First-principles data

## hexagonal RuZrP
LDA results
volume: 15 A^3/atom

## 3R-MoSe₂ (No. 160)
rev-vdW-DF2 results
volume: 21 A^3/atom

## orthorhombic FeMgF₄ (No. 65)
r²SCAN results
volume: 12 A^3/atom

## trigonal Al₃Ru₂Co (No. 164)
GGA-PBEsol results
volume: 13 A^3/atom

## orthorhombic SnTi₂O₆ (No. 21)
AM05 results
volume: 21 A^3/atom

## Cd3HgSeS3 (Pm)
GGA-PBE results
volume: 27 A^3/atom

## cubic ordered Sr₀.₂₅Ca₀.₇₅ (No. 221)
GGA-PBE results
volume: 45 A^3/atom

## zinc-blende InAs (F-43m)
PET-MAD-S 1.6 (machine-learned potential) results
volume: 28 A^3/atom
measured: volume 27.79 Å³/atom (diffraction)

## PbSiC2 (R3m)
PET-MAD-S 1.6 (machine-learned potential) results
volume: 14 A^3/atom

## orthorhombic Cu₅Mg₃ (No. 21)
EAM (force field) results
volume: 16 A^3/atom

## rhombohedral Fe₆RuOsC₈ (No. 146)
PET-OMat-S (machine-learned potential) results
volume: 9 A^3/atom

## cubic HgTe (No. 216)
Stillinger-Weber (force field) results
volume: 34 A^3/atom
measured: volume 33.70 Å³/atom (diffraction)